{"compound": "Cu2In", "space_group": "Cmcm", "method": "HISS", "average volume per atom [A^3/atom]": 15.2}
{"compound": "intermetallic TaPt4", "space_group": "I4/m", "method": "PET-OMAD-S (machine-learned potential)", "average volume per atom [A^3/atom]": 15.3}
{"compound": "intermetallic Zr3Zn", "space_group": "Pm-3n", "method": "PET-OMAD-S (machine-learned potential)", "average volume per atom [A^3/atom]": 19.9}
{"compound": "KBaTi2O6 (potassium barium titanium oxide)", "space_group": "Fm-3m", "method": "r2SCAN", "average volume per atom [A^3/atom]": 12.5}
{"compound": "YGaI4 (yttrium gallium iodide)", "space_group": "C2/m", "method": "vdW-DF3-opt1", "average volume per atom [A^3/atom]": 38.8}
{"compound": "CaYS2 (calcium yttrium sulfide)", "space_group": "P4/mmm", "method": "TM", "average volume per atom [A^3/atom]": 21.5}
{"compound": "B4P2AsSb", "space_group": "Pmm2", "method": "GFN1-xTB (tight binding)", "average volume per atom [A^3/atom]": 13.3}
{"compound": "In2Se3", "space_group": "Cm", "experimental value": "In2Se3 (R-3m): volume = 27.85 Å³/atom (diffraction)", "method": "rVV10", "average volume per atom [A^3/atom]": 27.1}
{"compound": "Li3PO4", "space_group": "P-43m", "experimental value": "Li3PO4 (Pnma): volume = 9.93 Å³/atom (diffraction)", "method": "PBEsol", "average volume per atom [A^3/atom]": 15.4}
{"compound": "intermetallic Ag2Ga5Al", "space_group": "I4/mmm", "method": "r2SCAN+SOC", "average volume per atom [A^3/atom]": 17.3}
{"compound": "NiTaO4 (nickel tantalum oxide)", "space_group": "I-4m2", "method": "r2SCAN+rVV10", "remark": "doubtful: a missing or small moment may come from starting with too little spin, or none", "average volume per atom [A^3/atom]": 11.3}
{"compound": "palladium", "system": "biaxial ε∥ = -0.75%, (111) plane", "experimental value": "unstrained Pd (Fm-3m): volume = 14.71 Å³/atom (diffraction)", "method": "GFN1-xTB (tight binding)", "average volume per atom [A^3/atom]": 15.8}
{"compound": "Ca5STe4", "space_group": "I-4m2", "method": "LDA", "average volume per atom [A^3/atom]": 34.9}
{"compound": "indium antimonide", "system": "[001] axis strained uniaxially by -1.2%", "experimental value": "unstrained InSb (F-43m): volume = 33.85 Å³/atom (diffraction)", "method": "WC", "average volume per atom [A^3/atom]": 34.5}
{"compound": "CoIn4", "space_group": "Pm-3m", "method": "PBEsol", "average volume per atom [A^3/atom]": 23.8}
{"compound": "MgZn4Se2STe2", "space_group": "Cm", "method": "vdW-DF-C09", "average volume per atom [A^3/atom]": 24.6}
{"compound": "Pb4CdSTe4", "space_group": "R-3m", "system": "under an applied pressure of 4 GPa", "method": "r2SCAN", "average volume per atom [A^3/atom]": 29.5}
{"compound": "intermetallic La2Pt2Mg", "space_group": "C2/m", "method": "SG4", "average volume per atom [A^3/atom]": 23.0}
{"compound": "MgZnSn2As4 (magnesium zinc tin arsenide)", "space_group": "I-4", "method": "HISS", "average volume per atom [A^3/atom]": 26.1}
{"compound": "Ti2TaSb (titanium tantalum antimonide)", "space_group": "P4/mmm", "method": "MACE-MPA-0 (machine-learned potential)", "average volume per atom [A^3/atom]": 18.2}
{"compound": "GaAlP2 (gallium aluminum phosphide)", "space_group": "P-4m2", "method": "PET-OMat-S (machine-learned potential)", "average volume per atom [A^3/atom]": 20.9}
{"compound": "BaAl2Ge2 (barium aluminum germanide)", "space_group": "Fmmm", "experimental value": "BaAl2Ge2 (I4/mmm): volume = 23.56 Å³/atom (diffraction)", "method": "PBEsol", "average volume per atom [A^3/atom]": 22.5}
{"compound": "ZrNb3N4 (zirconium niobium nitride)", "space_group": "I4/mmm", "method": "r2SCAN+SOC", "average volume per atom [A^3/atom]": 11.0}
{"compound": "bismuth oxysulfide", "space_group": "P-3m1", "system": "biaxial ε∥ = -2%, (0001) plane", "method": "r2SCAN", "average volume per atom [A^3/atom]": 18.1}
{"compound": "Ba2PdGe (barium palladium germanide)", "space_group": "R3m", "method": "HSE06", "average volume per atom [A^3/atom]": 40.2}
{"compound": "intermetallic CoPt2Ni", "space_group": "P2/m", "system": "biaxial ε∥ = +2.4%, (001) plane", "method": "HSE12", "average volume per atom [A^3/atom]": 14.2}
{"compound": "γ-TiCu", "space_group": "P4/nmm", "system": "biaxial ε∥ = +2.4%, (100) plane", "experimental value": "unstrained TiCu (P4/nmm): volume = 14.22 Å³/atom (diffraction)", "method": "PET-OMAD-S (machine-learned potential)", "average volume per atom [A^3/atom]": 14.1}
{"compound": "Na2YScSe2S2", "space_group": "P2/m", "method": "LDA", "average volume per atom [A^3/atom]": 21.4}
{"compound": "Hf2GaGe3 (hafnium gallium germanide)", "space_group": "R-3m", "method": "PBEsol", "average volume per atom [A^3/atom]": 17.6}
{"compound": "BaSr2O3", "space_group": "Immm", "method": "rigid-ion Morse (force field)", "average volume per atom [A^3/atom]": 19.3}
{"compound": "RaGa2H6 (radium gallium hydride)", "space_group": "R3m", "method": "PET-MAD-S 1.6+D3(BJ) (machine-learned potential)", "average volume per atom [A^3/atom]": 17.1}
{"compound": "CsBeP", "space_group": "P-6m2", "method": "PET-MAD-S 1.6 (machine-learned potential)", "average volume per atom [A^3/atom]": 24.1}